Calculated properties

At the LAK level, elemental rubidium (Im3̄m, No. 229) shows an isotropic shear modulus of 0.984 GPa, an isotropic Young's modulus of 2.66 GPa, an isotropic Poisson's ratio of 0.352, an elastic constant C11 of 3.5 GPa, an elastic constant C12 of 2.7 GPa and an elastic constant C13 of 2.7 GPa. In the lab, Rb (Im-3m) shows a shear modulus of 0.91 GPa (bcc, 298 K), a Young's modulus of 2.35 GPa (bcc, 300 K, annealed), a Poisson's ratio of 0.3 (bcc), a C11 of 2.96 GPa (bcc) and a C12 of 2.5 GPa (cubic, single crystal, 170 K).
According to G0W0 from r²SCAN, chalcopyrite silver selenogallate (I4̄2d, No. 122) (structure from r2SCAN relaxation) has a calculated least direct gap of 1.66 eV. As measured, it has a band gap of 1.7 eV (optical absorption edge).
At the DFT (r2SCAN) level, MnCo₂AuN (P4/mmm, No. 123) shows a field gradient Vzz (Au) of 1.90 ×10²¹ V/m², a field gradient's asymmetry (Au) of 0.00, a quadrupole coupling size (Au) of 25.2 MHz and a highest NQR line (Au) of 12.6 MHz.
At the r²SCAN shifted to the HSE06 gap level, LiSc₂Cl₆ (R3, No. 146) shows a direct absorption at 589 nm of 10 per μm.
According to DFT (r2SCAN), BaB2S3O13 (Pnma) (at 300 K) has a four phonon percent of heat carrying phonons scattering of 8 and a tunnelling percent of conductivity of 13.
At the DFT (r2SCAN) level, Eu₃Pt₇B₂ (R3̄m, No. 166) shows a field gradient Vzz (B) of -0.13 ×10²¹ V/m², a quadrupole coupling size (B) of 0.126 MHz and a highest NQR line (B) of 0.063 MHz.
At the DFT (r2SCAN) level, Sc₂AuSi₂ (P4/mbm, No. 127) shows a quadrupole coupling size (Au) of 54.0 MHz, a highest NQR line (Au) of 27.0 MHz and a field gradient's asymmetry (Si) of 0.40.
At the r²SCAN + SOC level, MgTi5Co4 (P4/mmm) shows a magnetic anisotropy constant of -0.074 MJ/m³ and a magnetic anisotropy energy of -0.017 meV per magnetic atom.
At the DFT (r2SCAN) level, LiAlB₂O₅ (C2/c, No. 15) (evaluated at temperature T = 300 K) shows a four phonon percent of heat carrying phonons scattering of 8 and a tunnelling percent of conductivity of 18.
According to DD-RSH-CAM, a Hᵢ center in ullmannite-type IrSbSe has a transition level above valence band (+1/-1) of 1.31 eV and a transition level below conduction band (+1/-1) of 0.40 eV.
According to hybrid DFT (HSE06), SmBiO3 (C2/m) (remark: 4f levels left out) has a calculated band gap with spin-orbit coupling of 3.11 eV and a calculated least direct gap with spin-orbit coupling of 3.30 eV.
At the r²SCAN with HSE06 band edges level, a Baᵢ center in BaAl₄O₇ (Pmn2₁, No. 31) (remark: further charges may be stable) shows a transition level below conduction band (+2/+1) of 0.82 eV.
At the DFT (r2SCAN) level, Ag₂InGaS₄ (I4̄, No. 82) shows a hole polaron mass of 0.99 m_e.
At the DFT (r2SCAN) level, K₂SrP₂O₆ (C2/m, No. 12) (evaluated at temperature T = 300 K) shows a lattice thermal conductivity within one 100 nm grain (a) of 2.0 W/(m K), a lattice thermal conductivity within one 100 nm grain (b) of 1.6 W/(m K) and a lattice thermal conductivity within one 100 nm grain (c) of 1.8 W/(m K).
At the DFT (r2SCAN) level, chalcopyrite zinc silicon nitride (remark: signs depend on the cell's orientation) shows an electrons' part of the Pockels coefficient (r63) of -0.53 pm/V.
According to r²SCAN+rVV10, K₃Ce₃PuS₈ (R3̄m, No. 166) has a mean Bader basin volume (K) of 21.8 Å³, a mean Bader basin volume (Ce) of 20.1 Å³, a mean Bader basin volume (Pu) of 19.9 Å³ and a mean Bader basin volume (S) of 35.0 Å³.